Computed values

compound  symmetry  case  functional  result  observed
zinc antimonide (ZnSb2)  I4122, tetragonal  cell parameters taken from CdSb2  DFT-r2SCAN  lowest optical phonon at the zone centre (negative if imaginary) 39.58 cm⁻¹  -
yttrium nitride (YN2)  C2/c, monoclinic  cell parameters taken from LaN2  DFT-r2SCAN  mean distance to the nearest neighbour 1.638 Å; mean distance from the Y site to its 10 nearest neighbours 2.722 Å  -
tin oxide (Sn2O3)  P21/c, monoclinic  cell parameters taken from Pb2O3  LAK  calculated band gap 1.47 eV  -
HfNiGe  P63mc  -  PET-OMat-S (machine-learned potential)  lowest optical phonon at the zone centre (negative if imaginary) 106.9 cm⁻¹  -
rubidium lithium fluoride (RbLi2F3)  Immm, orthorhombic  -  DFT-PBEsol  formation energy -2.84 eV/atom  -
La4NiIn3  Pmm2  -  DFT-r2SCAN  volume 30.4 Å³/atom  -
CuCs5O2Te  P4/mmm, tetragonal  -  DFT-HSE06  calculated band gap 1.91 eV  -
Al3NAs2  I-4m2, tetragonal  +4.5% equibiaxial strain in (001), other strain components zero  GW (G₀W₀@r2SCAN)  calculated band gap 1.34 eV  -
In2Zn4YLaMg2  C222, orthorhombic  -  PET-OMat-S (machine-learned potential)  shear modulus (Hill average) 24.77 GPa; Young's modulus (Hill average) 64.93 GPa; highest zone-centre vibration of the computed cell 252.5 cm⁻¹; energy of mixing from MgLaZn2In and MgYZn2In in the I-4m2 structure 0.621 meV/atom; Poisson's ratio (Hill average) 0.310; longitudinal speed of sound in a polycrystal 3.952 km/s  -
sodium thorium bromide (Na2ThBr6)  P-31m, trigonal  -  HSE06+D3(BJ)  bulk modulus 14 GPa  -
TiSnSe4  C2/m  -1.2% biaxial strain in the (100) plane  DFT (LDA)  volume 22.5 Å³/atom  -
intermetallic Zr2CuAl  Pmmm, orthorhombic  -  DFT-r2SCAN  density of states within about 0.2 eV of the Fermi level 0.689 states/eV per atom; mean Fermi velocity 4.558 10⁵ m/s; Drude plasma energy (mean over directions) 5.021 eV; resistivity times mean free path, ρλ (mean over directions) 10.54 10⁻¹⁶ Ω m²  -
Si2GeSn  R3m, rhombohedral  2 GPa  DFT-PBEsol  density of states within about 0.2 eV of the Fermi level 0.092 states/eV per atom  -
lead lanthanum niobium oxide (Pb2LaNbO6)  I4/m, tetragonal  cell parameters taken from Ba2LaNbO6  MN12-SX  calculated band gap 2.77 eV  -
SnGe4C  P3m1  -  PET-MAD-S 1.6 (machine-learned potential)  bulk modulus 69 GPa  -
scandium rhodium platinum boride (ScRh2PtB)  P4/mmm, tetragonal  -  WC  volume 14.0 Å³/atom  -
indium aluminum gallium nitride (InAl2Ga3N6)  P1, triclinic  -  DFT-r2SCAN  formation energy -0.87 eV/atom  -
intermetallic HfWZn4  F-43m, cubic  -  PET-OMat-S (machine-learned potential)  volume 15.1 Å³/atom  -
rubidium thallium iodide (Rb2TlI3)  Immm, orthorhombic  +1.5% equibiaxial strain in (001), other strain components zero  GW (G₀W₀@HSE06)  calculated smallest direct gap 5.590 eV  -
Ge4S7Te  Pm  on the lattice of Hf4S7Te  r2SCAN+D3(BJ)  density of states within about 0.4 eV of the Fermi level 0.171 states/eV per atom  -
AlGaMgS2Te2  P1, triclinic  -  SevenNet-0 (machine-learned potential)  shear modulus (Hill average) 13.76 GPa; Young's modulus (Hill average) 35.65 GPa; highest zone-centre vibration of the computed cell 380.7 cm⁻¹; Poisson's ratio (Hill average) 0.295; longitudinal speed of sound in a polycrystal 3.529 km/s; transverse speed of sound in a polycrystal 1.902 km/s  -
solid hydrogen peroxide (HO)  -  2 GPa  rVV10  volume 7.1 Å³/atom  HO (P41212) at ambient pressure: volume = 8.24 Å³/atom (diffraction)
intermetallic VIr2Zn  P4/mmm, tetragonal  (001) plane strained biaxially by +2%  DFT-HSE06  volume 13.9 Å³/atom  -
Ba8SbAs3  Amm2  -  DFT-PBEsol  volume 37.1 Å³/atom  -